First-principles data

monoclinic SrIrO$_3$ by r²SCAN -> largest atom-resolved magnetic moment 0.61 μB, μ$_{0M}$ 0.18 T, absolute value of the spin polarization at E$_F$ 79 %, energy advantage of parallel spin alignment over the best alternative arrangement 5 meV per magnetic atom
(001)-oriented stannite-type Cu2ZnGeS4 surface by r²SCAN (remark: may be polar) -> surface energy 1.30 J m⁻²
orthorhombic Sr$_2$AgCd (Amm2, No. 38) by r²SCAN -> B$_0$ 27 GPa
orthorhombic TmMnO$_3$ by r²SCAN (remark: 4f levels left out) -> calculated direct band gap 1.25 eV
Hf3Co2Zn3 (Cmcm), (010) surface by the study of adsorption in HSE06 (starting from r2SCAN's structures) -> HSE06-calculated oxygen adsorption energy ΔE_O -2.236 eV
monoclinic AgCdAlTe$_3$ (Cm, No. 8) by r2SCAN+rVV10 -> ρ 5.50 g/cm^3, energy above the convex hull of competing phases 20 meV/atom, E$_{coh}$ 3.04 eV/atom
orthorhombic Sc$_2$MgHf (Pmm2, No. 25) by r2SCAN+rVV10 -> weighted surface energy γ̄ (Wulff shape) 1.42 J m⁻², equilibrium crystal shape (ECS) flatness 1.02, elongation of the equilibrium crystal shape 1.04, Wulff shape sphericity Ψ 0.96, nanoparticle formation energy (size 5 nm) 0.358 eV/atom
tetragonal CaBe$_2$N$_2$ (I4/mcm, No. 140) by r2SCAN+rVV10 -> V/N 10.4 Å³/atom; vs measured: volume 10.64 Å³/atom (diffraction)
tetragonal ScPtCu$_2$ (P4/mmm, No. 123) by r²SCAN -> B$_0$ 147 GPa
monoclinic ZnTiNb$_2$O$_8$ (C2/c, No. 15), (010) surface, slab: large by the study of adsorption in HSE06 (starting from r2SCAN's structures) -> adsorption energy E$_{ads}$ of OH calculated with the HSE06 hybrid functional 1.999 eV
orthorhombic Sc$_5$Pd$_2$Ga$_5$ (Immm, No. 71), (130) surface by r²SCAN (remark: perhaps lowered by a distortion) -> surface energy 1.33 J m⁻²
RbInTe (Cmcm) by HSE06+D3 -> calculated direct band gap 0.40 eV, calculated band gap with SOC 0.26 eV, ρ 4.95 g/cm^3, energy above the convex hull of competing phases 19 meV/atom
orthorhombic TlAgTe (Pnma, No. 62), elements: metals by r²SCAN (remark: another defect is cheaper) -> lowest antisite pair formation energy 1.15 eV
orthorhombic Sc$_2$Te$_3$ (Fddd, No. 70), (012) surface by r2SCAN+rVV10 -> surface energy 0.59 J m⁻²
AgZn2Al (Pmm2) by r²SCAN -> enthalpy of formation 0.01 eV/atom
Zr5Sn3B (P63/mcm), (21-30) surface by r²SCAN -> surface energy 1.56 J m⁻²
monoclinic Cu$_5$Sn$_2$S$_7$ (C2, No. 5), (112) surface by RPBE -> H adsorption energy (RPBE) -0.69 eV, ΔE_OH* (RPBE) 0.30 eV, RPBE ΔΔE_ads (H − OH) -0.98 eV
orthorhombic CaY$_5$Ag$_6$ (Cmmm, No. 65), (100) surface by r²SCAN -> surface energy 1.00 J m⁻²
monoclinic Mo$_3$P (C2/m, No. 12) by r²SCAN -> enthalpy of formation -0.22 eV/atom
hexagonal Ca$_2$Mg$_2$NiAs$_3$ (P6$_3$/mmc, No. 194) by r²SCAN -> enthalpy of formation -1.01 eV/atom
orthorhombic LaSb$_2$ (Cmce, No. 64), (201) surface by r2SCAN+rVV10 (remark: perhaps lowered by a distortion) -> surface energy 0.76 J m⁻²
Sr2GaSbO6 (I4/m) by HSE06 with spin-orbit coupling where it matters, at 300 K -> electron density-of-states effective mass (HSE06) 0.29 m_0
SrLaGa4 (P6/mmm) by r²SCAN -> B$_0$ 58 GPa
cubic Cu$_3$VTe$_4$ (P$\bar{4}$3m, No. 215), Ni incorporated on the Cu sublattice (Ni$_\text{Cu}$) by r2SCAN, against HSE06's band edges -> acceptor ionization energy 0.61 eV, deepest defect transition level, from the nearer of the VBM and CBM 0.54 eV, acceptor-related emission peak energy 0.56 eV, classical energy barrier to non-radiative capture at the defect 1.38 eV
orthorhombic La$_3$SbTe$_2$ (Immm, No. 71), neutral Te vacancy defect (Vac$_\text{Te}$) by r2SCAN+rVV10 -> vacancy-induced change in total magnetic moment 0.00 μB
AgBe15Ge16P32 (#81) by r²SCAN -> V/N 17.7 Å³/atom
Ag5In2 (Cccm), (110) surface by RPA, on RPBE's structures (remark: relaxed again to a volume 8% larger than its try's) -> adsorption energy of OH in the random phase approximation 0.00 eV
orthorhombic MgB$_7$ (Imma, No. 74) by r2SCAN+rVV10 -> B$_0$ 192 GPa
Ca2CoRu3B4 (C2) by r²SCAN -> enthalpy of formation -0.38 eV/atom
hexagonal Er$_3$NiAl$_3$Ge$_2$ (P$\bar{6}$2m, No. 189) by r²SCAN -> enthalpy of formation -0.82 eV/atom
HfSe2S (P21/m), Hf vacancy by the study of a defect in HSE06 (with r2SCAN+rVV10's lattice and size correction) -> defect acceptor charge transition level (CTL) relative to E$_V$ from the HSE06 hybrid functional 0.80 eV
orthorhombic Ti$_2$Zn$_2$In (Cmmm, No. 65), (041) surface by r²SCAN -> surface energy 1.44 J m⁻²